When ZrTi2VSi4 (space group Pmm2) is calculated with DFT-PBEsol, the density ρ is 4.838 g cm⁻³, the mean nearest-neighbor separation is 2.560 Å, the cell length a is 3.588 Å, the b lattice parameter is 7.352 Å, the cell length c is 4.557 Å and the mean distance d_avg of the 12 nearest atoms from the Zr site is 2.840 Å.
We ran DFT-PBEsol on hexagonal Ce1 Cu2 La1 Sn2 (space group P-6m2, hexagonal) and found that its cell length a is 4.526 Å, its cell length c is 15.64 Å, its density ρ is 7.702 g cm⁻³ and its mean nearest-neighbor separation is 2.807 Å.
We ran DFT-r2SCAN on tetragonal GeO2 (+2% biaxial strain in the (100) plane, other dimensions held) and found that its mh* (harmonic average over directions) is 1.357 m₀, its strain energy is 13.38 meV atom⁻¹ and its average in-plane stress (σxx + σyy)/2 (tensile > 0) is 11.67 GPa.
We ran DFT-r2SCAN on hexagonal N1 Ta1 (space group P63/mmc, hexagonal) (-4.5% biaxial strain in the (0001) plane) and found that its lowest optical-branch frequency at the BZ center (negative for an imaginary mode) is 154.9 1/cm.
When cubic BaSnO3 (+0.75% uniaxial strain along [110]) is calculated with DFT-PBEsol, the density ρ is 7.173 g cm⁻³, the mean nearest-neighbor separation is 2.232 Å, the d_min(O–first shell) is 2.058 Å, the maximum first-shell bond length around oxygen is 2.068 Å and the strain averaged over the two transverse directions is -0.173 %. In the lab, unstrained BaSnO3 (cubic, Pm-3m) shows a density of 7.24 g/cm³ (298 K).
We ran DFT-PBE on a sheet of InTe and found that its calculated lowest direct band-gap energy E_dir is 1.609 eV.
We ran TPSS on tetragonal Mo2B (+2% biaxial strain in the (001) plane) and found that its near-Fermi-level density of states (DOS, window half-width ≈ 0.2 eV) is 0.761 states/eV per atom.
When trigonal C6 Nb3 Si2 Ta1 (space group P3m1, trigonal) is calculated with PET-OMAD-S (machine-learned potential), the ΔHf is 0.04 eV atom⁻¹.
We ran DFT-PBE on trigonal Cd1 S3 Zn2 (space group P3m1, trigonal) and found that its cell length a is 3.952 Å, its cell length c is 9.785 Å, its density ρ is 4.258 g cm⁻³, its mean nearest-neighbor separation is 2.385 Å, its d_min(S–first shell) is 2.345 Å and its maximum first-shell bond length around sulfur is 2.553 Å.
We ran DFT-r2SCAN on Al2ScInN4 (space group P2/m) (+1.6% uniaxial strain along [001]) (remark: doubtful) and found that its mh* (harmonic average over directions) is 0.681 m₀.
We ran PET-MAD-S 1.6 (machine-learned potential) on hexagonal Ge3 Sb4 (space group P63/m, hexagonal) and found that its VRH shear modulus G is 9.27 GPa, its Young's modulus E in the Hill approximation is 25.11 GPa, its elastic tensor component C11 is 38.02 GPa, its elastic tensor component C12 is 20.50 GPa, its elastic tensor component C13 is 23.78 GPa and its elastic tensor component C33 is 49.40 GPa.
When orthorhombic As2 In3 P1 (space group Imm2, orthorhombic) is calculated with BLYP, the average volume per atom is 30.3 Å3/atom.
When tetragonal Cd1 O2 Sn1 (space group P4mm, tetragonal) is calculated with rev-vdW-DF2, the average volume per atom is 17.4 Å3/atom.
When rhombohedral As1 Ga1 In1 N1 (space group R3m, rhombohedral) is calculated with DFT-PBE, the ΔHf is 0.21 eV atom⁻¹.
When tetragonal Co3 Ni3 Pt1 W1 (space group P-4m2, tetragonal) (+2% uniaxial strain along [110], other dimensions held) is calculated with DFT-r2SCAN, the near-Fermi-level density of states (DOS, window half-width ≈ 0.2 eV) is 0.754 states/eV per atom, the spin polarization near EF is -20.46 %, the max. atomic spin moment ms is 1.739 μB, the strain energy is 4.551 meV atom⁻¹ and the σ_uniaxial (tensile > 0) is 6.331 GPa.
When orthorhombic B3 N4 Sc1 (space group Pmm2, orthorhombic) (at 1.5 GPa) is calculated with DFT (LDA), the calculated lowest direct band-gap energy E_dir is 0.587 eV.
When zinc-blende BP (space group F-43m, cubic) is calculated with DFT-PBE, the Hill-averaged Poisson ratio is 0.124, the empirically estimated Vickers hardness is 24.49 GPa, the polycrystalline longitudinal sound velocity is 11.31 km s⁻¹, the S-wave velocity of the polycrystalline material is 7.410 km s⁻¹ and the θD from the mean sound velocity is 1063 K. As measured, it has a Poisson's ratio of 0.19, a Knoop hardness of 3200 kgf/mm² (cubic, 298 K) and a Debye temperature of 985 K.
We ran rigid-ion Morse (force field) on orthorhombic Ca1 O7 Zn6 (space group Imm2, orthorhombic) and found that its VRH shear modulus G is 28.52 GPa, its Young's modulus E in the Hill approximation is 79.86 GPa, its Hill-averaged Poisson ratio is 0.400, its polycrystalline longitudinal sound velocity is 5.724 km s⁻¹, its S-wave velocity of the polycrystalline material is 2.337 km s⁻¹ and its θD from the mean sound velocity is 340.6 K.
When monoclinic Ge1 N4 Si2 (space group Pm, monoclinic) (-1.2% biaxial strain in the (100) plane) is calculated with DFT-PBE, the average volume per atom is 11.1 Å3/atom.
We ran DFT-PBE on trigonal C2 Ge2 Hf1 Si3 (space group P3m1, trigonal) (at 3 GPa) and found that its near-Fermi-level density of states (DOS, window half-width ≈ 0.2 eV) is 0.341 states/eV per atom.
When hexagonal CdS is calculated with DFT (LDA), the average volume per atom is 23.7 Å3/atom. Measurements on CdS (P63mc) find a volume of 25.12 Å³/atom (diffraction).
We ran PET-OMAD-S (machine-learned potential) on monoclinic ordered Sn1.5Ge1.5N4 (space group Pm, monoclinic) (+1.5% biaxial strain in the (001) plane) and found that its average volume per atom is 14.4 Å3/atom.
When a sheet of InS (on the lattice of InSe) is calculated with HSE06@PBE, the calculated energy band gap is 1.66 eV.
We ran revPBE on tetragonal Cu2 Ge2 La1 (space group I4/mmm, tetragonal) (at 8 GPa) and found that its near-Fermi-level density of states (DOS, window half-width ≈ 0.2 eV) is 0.267 states/eV per atom.
We ran GFN1-xTB (tight binding) on trigonal Ga2 In1 N3 (space group P3m1, trigonal) (+1.2% uniaxial strain along [1-100]) and found that its strain energy is 0.763 meV atom⁻¹ and its σ_uniaxial (tensile > 0) is 1.394 GPa.
When tetragonal Sb1 Se5 Ta1 (space group I4mm, tetragonal) is calculated with PW91, the calculated energy band gap is 0.00 eV.
We ran GW (G0W0@PBE) on 1T-HfS2 and found that its calculated energy band gap is 1.68 eV. When HfS2 (P-3m1) is measured, the band gap is 1.96 eV (1T octahedral layered).
We ran HSE06@PBE on SnO (space group Cmc21) and found that its calculated lowest direct band-gap energy E_dir is 2.282 eV. When SnO (P4/nmm) is measured, the smallest direct gap is 2.27 eV.
We ran DFT-PBE on cubic K2PtBr6 and found that its conduction-band effective mass is 0.51 m₀.
We ran HSE06@PBE on wurtzite GaN and found that its calculated energy band gap is 2.93 eV. When it is measured, the band gap is 3.44 eV (hexagonal, 298 K).
We ran DFT-PBEsol on orthorhombic Hf1 Nb1 O8 Ti2 (space group Cmm2, orthorhombic) (+2% uniaxial strain along [100], other dimensions held) and found that its near-Fermi-level density of states (DOS, window half-width ≈ 0.4 eV) is 0.347 states/eV per atom, its spin polarization near EF is 40.12 %, its max. atomic spin moment ms is 0.306 μB, its strain energy is 5.847 meV atom⁻¹ and its σ_uniaxial (tensile > 0) is 8.636 GPa.
We ran DFT-r2SCAN on monoclinic Al2 In2 O1 S5 (space group C2, monoclinic) (+2% uniaxial strain along [100], other dimensions held) and found that its mh* (harmonic average over directions) is 0.632 m₀, its strain energy is 3.237 meV atom⁻¹ and its σ_uniaxial (tensile > 0) is 2.804 GPa.